With r2SCAN, we obtain for zinc-blende MnSe (space group F-43m) a maximum atomic magnetic moment μ_max of 4.25 μ_B, a saturation magnetization of 0.00 T and a ferromagnetic stabilization energy relative to the lowest competing magnetic order of -137 meV per magnetic atom.

With r²SCAN+rVV10, we obtain for cubic (BF3)(PF3) (space group P2_13) an average volume per atom of 15.5 Å^3/atom.

Calculations on rhombohedral MgZr2Te3 (space group R-3m) with r2SCAN yield a bulk modulus B0 of 76 GPa.

Calculations on orthorhombic W2Si3O12 (space group Pbcn) with r2SCAN yield a calculated bandgap energy of 3.39 eV.

With DD-RSH-CAM, we obtain for stishovite (silica) a calculated bandgap energy of 9.53 eV. Experiment gives it an optical gap of 8.75 eV (single crystal, 290 K, optical absorption threshold).

With r2SCAN, we obtain for tetragonal Sc2AsSe (space group I4_1/amd) a formation energy per atom of -1.76 eV atom⁻¹.

With r2SCAN, we obtain for LaMg11Zn (space group C2/m) a net magnetic moment μ of 0.00 μB/atom.

With HSE06, we obtain for tetragonal NaCu2SbSe4 (space group I-42m) a formation energy per atom of -0.45 eV atom⁻¹.